First-principles data

Be3ZnSeTe3 [Pm, No. 6] ((100) plane strained biaxially by +2%, remaining dimensions unchanged) was studied in GFN1-xTB (tight binding) (remark: without LO-TO splitting), where its top zone-centre optical mode equals 636 cm^-1.
RuCu8 [I4/mmm, No. 139] (under 6 GPa pressure) was studied in PET-MAD-S 1.6 (machine-learned potential) (remark: without LO-TO splitting), where its top zone-centre optical mode equals 248 cm^-1.
Within DFT-PBEsol, CdO [R3m] (remark: without LO-TO splitting) is found to have a top zone-centre optical mode of 452 cm^-1. When CdO (rocksalt, Fm-3m) is measured, the highest zone-centre phonon is 262 cm⁻¹ (infrared measurements).
CuNiP [F-43m] was studied in WC (remark: without LO-TO splitting), where its top zone-centre optical mode equals 350 cm^-1.